Compound	Symmetry	experiment	Functional	Average volume per atom [Å^3/atom]
MnBr2	C2/m	-	rVV10	27
O3-lithium cobaltate	-	volume = 8.06 Å³/atom (diffraction)	r²SCAN	8